When TaNbO5 (C2/m, #12) is calculated with SevenNet-l3i5+D3(BJ) (machine-learned potential), the volume per atom is 14.2 Å^3/atom.

We ran LDA on Nb2W2Se7Te (Cm) and found that its volume per atom is 20.9 Å^3/atom.

We ran PBEsol on Li2VNbO6 (R-3, #148) and found that its volume per atom is 9.9 Å^3/atom.

We ran r²SCAN on copper thiogallate (CuGaS2) (Ama2, #40) and found that its volume per atom is 18.7 Å^3/atom. Measurements on CuGaS2 (I-42d) find a volume of 18.75 Å³/atom (diffraction).